Calculated properties

SnSiO4 (space group Cmmm, no. 65) by WC → calculated E_gap 2.1 eV
Cu3Au-type PtMn3, -1.2% uniaxial strain along [110] by PBEsol (remark: doubtful) → magnetization M 0.3 μB per atom
TaAlCa2O6 (space group Fm-3m, no. 225) by PBEsol → bulk elastic modulus 190 GPa
ZnPtLa (space group P-6m2, no. 187) by PET-OMat-S (machine-learned potential) → E_f -0.9 eV atom⁻¹
stannite ZnCu2GeTe4, -4.5% uniaxial strain along [110] by r2SCAN → mean atomic volume 27 A^3/atom
delafossite GaCuO2, at 5 GPa by r2SCANh → calculated minimum direct band gap 3.455 eV; vs experimental value: GaCuO2 (Pna21) at ambient pressure: band gap = 1.47 eV (powder, diffuse reflectance absorption edge)
Al2GaInSb2As2 (space group Cm, no. 8) by r2SCAN → E_f -0.3 eV atom⁻¹
InCuHf (space group P6_3/mmc, no. 194) by MACE-MPA-0 (machine-learned potential) → lowest zone-centre optic mode frequency (negative when imaginary) -62.29 cm^-1
NbVN2 (space group Pmm2, no. 25) by r2SCAN → mean atomic volume 10 A^3/atom
MgCd4S5 (space group I-4m2) by PBEsol → bulk elastic modulus 61 GPa
B2 AlCo by AM05 → mean atomic volume 11 A^3/atom
Sr2Sb5As (space group Cm, no. 8) by r2SCAN → avg. distance from Sb to its 2 NNs 2.775 Å, avg. distance from As to its 2 NNs 2.645 Å
NbTaAsP (space group Pc, no. 7) by PBEsol → lowest zone-centre optic mode frequency (negative when imaginary) 116.0 cm^-1
In4NAs3 (space group R3m, no. 160), -0.8% biaxial strain in the (0001) plane by r2SCAN → lattice strain Δd/d0 of the (0001) planes 0.507 %
CdZn2HgSSe3 (space group Cm, no. 8), -1.5% biaxial strain in the (001) plane by PBEsol (remark: without LO-TO splitting) → highest optical phonon frequency at Γ 277 cm^-1
Zn4MgO5 (space group I4/mmm, no. 139), -0.75% biaxial strain in the (100) plane by PBEsol → lowest zone-centre optic mode frequency (negative when imaginary) 95.11 cm^-1, average κL at room temperature 10.45 W/(m K), lattice thermal conductivity perpendicular to the c axis at room temperature 11.06 W/(m K), direction-averaged lattice contribution to the thermal conductivity at room temperature with every element isotopically pure 10.56 W/(m K)
Y2HfP3 (space group P-3m1) by rev-vdW-DF2 → average DOS within approximately ±0.2 eV of the Fermi level 0.255 states/eV per atom
YTeBr (space group Pmmn, no. 59), +1% biaxial strain in the (001) plane by DD-RSH-CAM → calculated E_gap 2.6 eV
ZrNiF6 (space group Fm-3m, no. 225), +1.5% biaxial strain in the (001) plane, other dimensions held by PBE0-1/3 → lowest zone-centre optic mode frequency (negative when imaginary) 56.66 cm^-1
CdPb3Se2Te2 (space group R3m, no. 160) by PBEsol → mean atomic volume 29 A^3/atom
AlWTi (space group Cmcm, no. 63) by PBEsol (remark: without LO-TO splitting) → highest optical phonon frequency at Γ 354 cm^-1
CuScHf (space group I4mm, no. 107) by HSE06 → calculated E_gap 0.0 eV
A15 SnV3, -0.5% biaxial strain in the (001) plane by r2SCAN → crystallographic density Dx 7.544 g/cc, average nearest-neighbor distance 2.525 Å, distance from tin to the closest atom in its first coordination shell 2.750 Å, maximum distance from Sn to its first-shell neighbors 2.761 Å, lattice strain Δd/d0 of the (001) planes 0.446 %
K4HCl2Br (space group P2/m) by PET-OMAD-S+D3(BJ) (machine-learned potential) → lowest zone-centre optic mode frequency (negative when imaginary) 47.13 cm^-1